We ran rVV10 on a neutral titanium vacancy in tetragonal BaPbTi<sub>2</sub>O<sub>6</sub> in P4mm (30-atom cell, from the pure elements) (remark: doubtful: it includes the strain energy of another functional's geometry) and found that its E<sub>f</sub> is 13.02 eV.

When a sheet of TaSTe in R3m (1 layer) is calculated with PBE+D3(BJ), the cleavage energy E<sub>cl</sub> is 0.61 J/m2.

When a 2D sheet of monoclinic Ge<sub>2</sub>SSe in P2<sub>1</sub>/m (2 layers) is calculated with rev-vdW-DF2, the mean nearest-neighbour (NN) spacing is 2.477 Å, the thickness excluding van der Waals radii is 8.165 Å and the mean spacing of neighbouring layers is 5.490 Å.

We ran DFT (LDA) on a 2D sheet of rhombohedral BiSbTe<sub>3</sub> in R-3m (3 layers) and found that its ionisation energy is 5.03 eV.

We ran DFT-PBE on V substituting for W in WMoO6 in P4mm (under -1.5% of biaxial strain in the (001) plane, 1 in 4) and found that its lattice parameter a is 5.251 Å, its c is 4.205 Å, its average bond length at the dopant site (5 nearest neighbors) is 1.822 Å and its relative variation of the volume per atom is 0.836 %.

When the (11-20) face of trigonal MgGeN<sub>2</sub> (magnesium germanium nitride) in P3m1 (9.6 Å film) is calculated with HSE06+D3(BJ), the calculated E<sub>g</sub> is 1.97 eV. When MgGeN2 (Pna21) is measured, the band gap is 4.28 eV (film, optical transmittance).

We ran DFT-PBEsol on a (010) thin film of AuCuSn<sub>2</sub> (about 11 Å thick ({0001} on the underlying hexagonal axes), with Si for the outermost Sn) and found that its electronic density of states near the Fermi level (within about 0.2 eV) is 0.477 states/eV per atom.

We ran DFT-PBE on a (0001) thin film of La<sub>3</sub>Y (about 9 Å thick, with Ca for the outermost La) and found that its electronic density of states near the Fermi level (within about 0.2 eV) is 1.481 states/eV per atom.

When a boron atom occupying a carbon lattice site in orthorhombic Si<sub>2</sub>CGe in Pmn2<sub>1</sub> (25% B) is calculated with DFT-PBE, the lattice parameter a is 3.384 Å, the b-axis lattice constant is 7.228 Å, the c is 5.063 Å, the average bond length at the dopant site (4 nearest neighbors) is 2.004 Å and the relative variation of the volume per atom is 1.799 %.

When monoclinic TiVTe<sub>4</sub> in P2/m is calculated with rVV10, the electronic density of states near the Fermi level (within about 0.2 eV) is 0.596 states/eV per atom, the spin polarization near the Fermi level is 54.37 % and the maximum atom-resolved spin moment is 1.394 Bohr magnetons.

When the (11-20) surface of KYS2 in R-3m (4.1 Å film) is calculated with DFT-PBE, the CBM depth below vacuum is 2.30 eV.

We ran DFT-HSE06 on Ge2Sc2Se2Te3 in Cm and found that its calculated smallest direct gap is 1.342 eV.